DFT results

Within DFT-PBEsol, VCr4Ir5 [P4/mmm] is found to have an electronic density of states near the Fermi level (within about 0.4 eV) of 1.027 states/eV per atom, a Hill-averaged shear modulus GH of 184.8 GPa, an E_Hill of 467.1 GPa, a c11 of 682.5 GPa, a c12 of 83.63 GPa and a c13 of 232.2 GPa. Within DFT-HSE06, a cadmium dopant on a magnesium site in ZnAg3Sc2Mg2 [P-4m2] (12.5% Cd) is found to have an electronic density of states near the Fermi level (within about 0.4 eV) of 0.481 states/eV per atom. Within DFT-r2SCAN, Mo substituting for Pd (10-fold site) in Pd3S [Cmcm] (1 in 24) is found to have an electronic density of states near the Fermi level (within about 0.4 eV) of 0.525 states/eV per atom. A neutral platinum antisite on the indium site in BiIn2Pt9 [P4/mmm] (24-atom cell) was studied in DFT-PBEsol, where its electronic density of states near the Fermi level (within about 0.4 eV) equals 0.818 states/eV per atom. Within DFT-r2SCAN, a carbon dopant on a nitrogen site (next to 1 Al) in AlGa2NAs2 [P3m1] (12.5% C) is found to have an electronic density of states near the Fermi level (within about 0.4 eV) of 0.097 states/eV per atom. A neutral molybdenum vacancy in PtRhMo2 [P4/mmm] (32-atom cell) was studied in DFT-PBEsol, where its electronic density of states near the Fermi level (within about 0.4 eV) equals 0.755 states/eV per atom. Within DFT-HSE06, a carbon dopant on a nitrogen site (site 4 of 4) in Nb2TaN3 [P-3m1] (1 in 24) is found to have an electronic density of states near the Fermi level (within about 0.4 eV) of 0.167 states/eV per atom. Within mBEEF, a neutral aluminum vacancy (site 2 of 6) in Al6N4PSb [Cm] (24-atom cell) is found to have an electronic density of states near the Fermi level (within about 0.4 eV) of 0.207 states/eV per atom. A neutral antimony self-interstitial in YSb4Te7 [P-3m1] (36-atom cell) was studied in optB88-vdW, where its electronic density of states near the Fermi level (within about 0.4 eV) equals 0.209 states/eV per atom. Within rev-vdW-DF2, the neutral copper interstitial in Pt2S2SeTe [Cm] (36-atom cell) is found to have an electronic density of states near the Fermi level (within about 0.4 eV) of 0.288 states/eV per atom. A zirconium dopant on a hafnium site in TiHfP [P31m] (1 in 9) was studied in DFT-PBEsol, where its electronic density of states near the Fermi level (within about 0.4 eV) equals 0.807 states/eV per atom. A neutral Cu-on-Ge antisite in Cu2Ge [P4/nmm] (24-atom cell) was studied in DFT-r2SCAN, where its electronic density of states near the Fermi level (within about 0.4 eV) equals 0.339 states/eV per atom. An aluminum dopant on a platinum site in PtRu2Sc3 [P-3m1] (1 in 6) was studied in HISS, where its electronic density of states near the Fermi level (within about 0.4 eV) equals 0.319 states/eV per atom. Sc2MnCo2Al [C2/m] was studied in mBEEF, where its electronic density of states near the Fermi level (within about 0.4 eV) equals 0.808 states/eV per atom, its spin polarisation in the vicinity of the Fermi level equals -29.27 % and its largest on-site spin moment equals 2.971 Bohr magnetons. A bismuth dopant on a tungsten site in Cr2WV [P4/mmm] (1 in 8) was studied in DFT-r2SCAN, where its electronic density of states near the Fermi level (within about 0.4 eV) equals 0.733 states/eV per atom. Within DFT-r2SCAN, Al3NiPt [P3m1] is found to have an electronic density of states near the Fermi level (within about 0.4 eV) of 0.218 states/eV per atom. Within DFT-PBEsol, Cu substituting for Fe in CaRuFeSi2 [I-4m2] (1 in 5) (remark: doubtful: the average over energy may be far from the value at the Fermi level itself, and can even change the other way) is found to have an electronic density of states near the Fermi level (within about 0.4 eV) of 0.658 states/eV per atom. Within DFT-r2SCAN, Nb18SeS17 [R3m] is found to have an electronic density of states near the Fermi level (within about 0.4 eV) of 0.581 states/eV per atom. An iridium dopant on a ruthenium site in Ni7Ru [Fm-3m] (1 in 4) was studied in DFT-r2SCAN, where its electronic density of states near the Fermi level (within about 0.4 eV) equals 1.111 states/eV per atom, its spin polarisation in the vicinity of the Fermi level equals -64.89 %, its total spin magnetic moment of the cell equals 27.98 Bohr magnetons and its largest on-site spin moment equals 1.538 Bohr magnetons. Pt3Ba8S [R-3m] was studied in r2SCAN+rVV10, where its electronic density of states near the Fermi level (within about 0.4 eV) equals 0.712 states/eV per atom. A neutral Ir vacancy (8-fold site) in Y5Ir4In [P4/mmm] (40-atom cell) was studied in DFT-PBEsol, where its electronic density of states near the Fermi level (within about 0.4 eV) equals 0.531 states/eV per atom. Within DFT-r2SCAN, a zinc dopant on an iron site (site 2 of 5) in CoFe5 [P-3m1] (2.5% Zn) (remark: doubtful: the cells may be in different spin or electronic states, so their differences needn't come from the stated change) is found to have an electronic density of states near the Fermi level (within about 0.4 eV) of 1.002 states/eV per atom. hexagonal SnFe3 was studied in DFT-HSE06, where its electronic density of states near the Fermi level (within about 0.4 eV) equals 0.336 states/eV per atom, its spin polarisation in the vicinity of the Fermi level equals -33.16 % and its largest on-site spin moment equals 3.093 Bohr magnetons. In the lab, it shows an ordered moment of 2.2 μB (for Fe, saturation magnetisation). Within HSE03, a neutral indium vacancy (next to 12 Cu and 4 In) in In3Cu8Ag [P3m1] (36-atom cell) is found to have an electronic density of states near the Fermi level (within about 0.4 eV) of 0.286 states/eV per atom. A tellurium dopant on a selenium site (6-fold site) in Nb3Se4 [P63/m] (1 in 24) was studied in r2SCAN+SOC, where its electronic density of states near the Fermi level (within about 0.4 eV) equals 0.425 states/eV per atom. A neutral hafnium vacancy in TiHfN [P3m1] (27-atom cell) was studied in HISS, where its electronic density of states near the Fermi level (within about 0.4 eV) equals 0.478 states/eV per atom. Within HSE06+D3(BJ), As substituting for S (site 2 of 2) in Pt3S2Se2Te2 [P3m1] (1 in 8) is found to have an electronic density of states near the Fermi level (within about 0.4 eV) of 0.143 states/eV per atom. Within N12, a manganese dopant on a cobalt site (site 2 of 2) in Al4CuNiCo2 [Pmm2] (1 in 8) is found to have an electronic density of states near the Fermi level (within about 0.4 eV) of 0.474 states/eV per atom. Zr4LaSe8 [R-3m] was studied in DFT-HSE06, where its electronic density of states near the Fermi level (within about 0.4 eV) equals 0.320 states/eV per atom. HfNi4P2 [P42/mnm] was studied in vdW-DF3-opt1, where its electronic density of states near the Fermi level (within about 0.4 eV) equals 0.675 states/eV per atom. An aluminum dopant on an indium site in InZn2Ca2 [P4/mbm] (1 in 6) was studied in DFT-HSE06, where its electronic density of states near the Fermi level (within about 0.4 eV) equals 0.490 states/eV per atom. Within DFT-PBEsol, a neutral strontium antisite on the lanthanum site in Cu2LaSrAs2 [P-3m1] (24-atom cell) is found to have an electronic density of states near the Fermi level (within about 0.4 eV) of 0.355 states/eV per atom.